Sn2SiGeS8 (space group Pmmm) / r²SCAN / density: 3.855 g/cc / avg. NN distance rNN: 2.400 angstrom / lattice parameter a: 3.562 angstrom / cell length b: 8.391 angstrom / lattice parameter c: 8.571 angstrom / mean distance between the S site and its first-shell neighbors: 2.478 angstrom
GaScN2 (space group No. 164) / GGA-PBE / V/N: 10.7 A^3/atom
NaCl-type ThS / rVV10 (remark: without LO-TO splitting) / top zone-centre optical mode: 268 1/cm
HfGe2TiO8 (space group C2/m), -1% biaxial strain in the (010) plane / PET-OMat-S (machine-learned potential) / strain energy Es: 2.341 meV per atom / ⟨σ∥⟩ (tension positive): -3.565 GPa
TlBaSiH (space group No. 156) / GGA-PBE / V/N: 24.5 A^3/atom
CrSBr (space group No. 59) / rVV10 / V/N: 22.5 A^3/atom
anatase TiO2 (space group No. 141), under biaxial strain of +2% in the (001) plane, other dimensions fixed / GFN1-xTB (tight binding) / lowest q = 0 optical phonon frequency ν_opt (minus sign if imaginary): -112.6 1/cm
normal spinel SnMg2O4 / AM05 / total energy with respect to the Imma structure: 32.10 meV per atom
AlB2N3 (space group No. 8), biaxially strained by +2.4% in the (001) plane / rev-vdW-DF2 / longest Al–neighbour distance in the first coordination sphere: 2.007 angstrom / lattice strain perpendicular to the (001) planes: -2.120 %
PtNiCo4Ru2 (space group No. 10), biaxially strained by +1.5% in the (010) plane / MACE-MPA-0 (machine-learned potential) / V/N: 12.8 A^3/atom
cuprite (Cu2O), biaxially strained by +0.8% in the (110) plane / GGA-PBE (remark: without LO-TO splitting) / top zone-centre optical mode: 610 1/cm [measured: unstrained Cu2O (cuprite, Pn-3m): highest zone-centre phonon 605 cm⁻¹ (single crystal, infrared reflectance with Kramers-Kronig transformation)]
Al4Pt (space group No. 68) / PET-OMat-S (machine-learned potential) / V/N: 17.8 A^3/atom